First-principles data

When cubic spinel cadmium orthogermanate is calculated with r2SCAN, the mean atomic volume is 13 A^3/atom. Measurements on Cd2GeO4 (Pnma) find a volume of 13.54 Å³/atom (diffraction).
We ran r2SCAN on U3Co2Si7 in Cmmm and found that its maximum local magnetic moment is 2.16 μB, its saturation magnetization is 0.00 T, its magnitude of the spin polarization at the Fermi level is 0.00 % and its ferromagnetic stabilization energy relative to the lowest competing magnetic order is -47 meV per magnetic atom.
We ran r2SCAN on Li2GeTe3 in Cc, No. 9 and found that its bulk elastic modulus is 23 GPa.
When Tl-1201 (TlSr2CuO5) is calculated with r2SCAN, the theoretical band gap is 0.0 eV.
When the (110) surface plane of indium tin sulfide In2SnS in I-42d, No. 122 is calculated with r2SCAN, the E_surf is 0.4 J/m2.
We ran a test of r2SCAN+U+rVV10's magnetic order (no splitting calculated) on cobalt dihydroxide in C2/m, No. 12 (remark: not an altermagnet) and found that its average altermagnetic spin splitting (HSE06) is 0.000 eV.
When the barium thorium nitride BaThN2 in R-3m, No. 166 is calculated with r2SCAN, the mass density is 8.29 g/cc, the ΔE vs. competing phases is 28 meV atom⁻¹ and the atomisation energy per atom is 5.79 eV per atom.
When intermetallic Co3Sn7 in Im-3m, No. 229 is calculated with r2SCAN, the shear modulus μ is 47 GPa and the modulus of elasticity is 124 GPa.